When the (11-20) surface plane of intermetallic Pt2CuIn4 (space group R-3m, No. 166) (d_slab = 6.4 Å) is calculated with HSE06 (remark: doubtful: it includes the strain energy of another functional's geometry), the surface energy γ is 0.90 J m-2.
We ran r²SCAN on Zr6CuGe2 (zirconium copper germanide) (space group P-62m, No. 189) and found that its average volume per atom is 20.0 Å³/atom.
When the (001) surface plane of ScBiO4 (scandium bismuth oxide) (space group P2/c, No. 13) (d_slab = 5.3 Å) is calculated with HISS, the EA is 5.69 eV.
When the (110) surface of Mn2NiAl3 (space group P4/mmm) (5.9 Å film) is calculated with r²SCAN, the work function Φ is 4.61 eV.
When Zr2GaN (space group R-3m) is calculated with HSE06, the calculated E_gap is 0.00 eV.
We ran r²SCAN on the (110) surface plane of intermetallic Nb5Mo4Fe (space group P4/mmm, No. 123) (d_slab = 9.0 Å) (remark: doubtful) and found that its work function Φ is 4.48 eV.
We ran LDA on the (110) surface plane of intermetallic LaNiCu2 (space group P-1, No. 2) (d_slab = 12.1 Å) and found that its work function Φ is 3.36 eV.
We ran TASK on the (010) surface of MgZn4O5 (space group Immm) (4.3 Å film) and found that its EA is 2.08 eV. As measured, Zn0.8Mg0.2O (P63mc) has an electron affinity of 3.7 eV (film, UPS and UV-vis Tauc gap).
We ran r²SCAN on K2MgCoH6 (potassium magnesium cobalt hydride) (space group P-3m1, No. 164) and found that its average volume per atom is 13.9 Å³/atom.
We ran GAM on a neutral boron-site vacancy (V_B) in Ti2Ir6B (titanium iridium boride) (space group P4/mmm, No. 123) (36 atoms per supercell) and found that its D(E) averaged from about 0.4 eV below to about 0.4 eV above EF is 0.414 states/eV per atom.
When V substituting for Ga in β-GaSe (space group P63/mmc) (1 in 16) is calculated with LDA (remark: doubtful: it includes the strain energy of another functional's geometry), the ΔE_sub is 1.81 eV.
When a substitutional gallium impurity at the aluminum site (Ga_Al) (site 4 of 5) in intermetallic Ag2Cu5Al5 (space group P3m1, No. 156) (dopant: Ga, 5%) is calculated with HSE06, the D(E) averaged from about 0.4 eV below to about 0.4 eV above EF is 0.262 states/eV per atom.
We ran r²SCAN on a substitutional gallium impurity at the tin site (Ga_Sn) in intermetallic PtAu2Sn3 (space group R-3c, No. 167) (1 of 12 replaced) and found that its ΔE_sub is -0.03 eV.
When Ge2TeSeS5 (space group Cm, No. 8) is calculated with LDA, the calculated E_gap is 0.00 eV.
When the (10-10) surface plane of layered LiMoO2 (space group R-3m, No. 166) (d_slab = 4.0 Å) is calculated with PBEsol, the work function Φ is 3.98 eV.
When the (11-20) surface of TaMoN2 (space group P-3m1) (7.2 Å film) is calculated with PBEsol, the work function Φ is 3.92 eV.
When a substitutional rhodium impurity at the copper site (Rh_Cu) in wurtzite-stannite Cu2CdSiS4 (1 of 8 replaced) is calculated with r2SCAN+rVV10 (remark: doubtful: it includes the strain energy of another functional's geometry), the ΔE_sub is 1.62 eV.
When a neutral selenium-on-tellurium antisite (Se_Te) (next to 3 Pt) in ZrPt2Se4Te2 (space group P3m1, No. 156) (36 atoms per supercell) is calculated with rVV10, the D(E) averaged from about 0.4 eV below to about 0.4 eV above EF is 0.288 states/eV per atom.
When intermetallic Mg14YSc (space group P4/mmm, No. 123) is calculated with PET-MAD-S 1.6 (machine-learned potential), the elastic stiffness coefficient c44 is 39.81 GPa and the polycrystalline Poisson's ratio ν (Hill average) is 0.319.
When intermetallic RhCo2 (space group Fd-3m, No. 227) is calculated with PBEsol, the a is 6.559 angstrom.
When the (110) surface plane of AgBSe2 (space group I-42d, No. 122) (d_slab = 8.0 Å) is calculated with HSE06, the E_vac − E_VBM is 5.95 eV.
We ran r2SCAN+D3(BJ) on a substitutional niobium impurity at the tantalum site (Nb_Ta) (next to 6 Se) in Ta2W2Se7Te (space group Pm, No. 6) (dopant: Nb, 12.5%) and found that its a is 5.906 angstrom, its lattice constant b is 3.408 angstrom, its c lattice constant is 13.06 angstrom, its ⟨dNN⟩ (dopant site, 6-fold coordination) is 2.587 angstrom and its volumetric strain based on volume per atom is -0.013 %.
When a freestanding sheet of ordered GaTe0.5Se0.5 (space group C2/m, No. 12) (1L nanosheet) is calculated with PET-OMAD-S+D3(BJ) (machine-learned potential), the E_f is -0.27 eV/atom.
We ran PBEsol on a neutral silicon-site vacancy (V_Si) (site 5 of 6) in Si11C (space group P-4m2, No. 115) (48 atoms per supercell) and found that its D(E) averaged from about 0.4 eV below to about 0.4 eV above EF is 0.167 states/eV per atom.
We ran PBEsol on the (001) surface plane of FeAlGe (iron aluminum germanide) (space group P4/nmm, No. 129) (d_slab = 10.9 Å) and found that its work function Φ is 4.18 eV.
We ran r²SCAN on Cs2Fe2TeI7 (space group P1, No. 1) (dopants far apart) (remark: not the ground state) and found that its total spin moment per cell is 18 μB and its largest local spin magnetic moment μ_spin is 3.605 μB.
When a substitutional niobium impurity at the aluminum site (Nb_Al) in CsCl-type FeAl (1 of 16 replaced) is calculated with PBEsol+DMFT, the maximum long-time d-shell magnetic moment in the paramagnetic phase is 0.659 μB and the maximum equal-time d-shell moment is 1.748 μB.
When CoRh3As4P4 (space group P1, No. 1) is calculated with optPBE-vdW (remark: doubtful: it includes the strain energy of another functional's geometry), the excess enthalpy over a mechanical mixture of P21/c RhAsP and P21/c CoAsP is 12.40 meV per atom.
When Mn6Co6WGe5 (manganese cobalt tungsten germanide) (space group P-62m, No. 189) (dopants far apart) is calculated with AM05 (remark: doubtful: it includes the strain energy of another functional's geometry), the defect–defect interaction energy (negative if attractive) is 0.231 eV.
When intermetallic Ti3TaNb (space group C2/m, No. 12) is calculated with r²SCAN, the D(E) averaged from about 0.2 eV below to about 0.2 eV above EF is 1.279 states/eV per atom.
When a sheet of FeGeOSe (space group Pca21) (1 layer) is calculated with r²SCAN (remark: not the ground state), the largest local spin magnetic moment μ_spin is 3.395 μB.
We ran r2SCAN+D3(BJ)-ATM on the (101) surface plane of La2Zr2O5Te2 (space group I4/mmm, No. 139) (d_slab = 8.1 Å) and found that its calculated E_gap is 1.66 eV.